HSEsol predicts that BaAgSn in P4/nmm has a volume of 30.6 Å³ per atom.
MACE-MPA-0 (machine-learned potential) gives ScSb₂ in I4/mcm a volume of 25.1 Å³ per atom.
r2SCAN+rVV10 gives Sr₂Al₇GaS₁₄ in P1 a volume of 24.0 Å³ per atom.
r²SCAN gives chalcopyrite NaPN₂ a volume of 10.7 Å³ per atom. In the lab, it shows a volume of 10.78 Å³/atom (diffraction).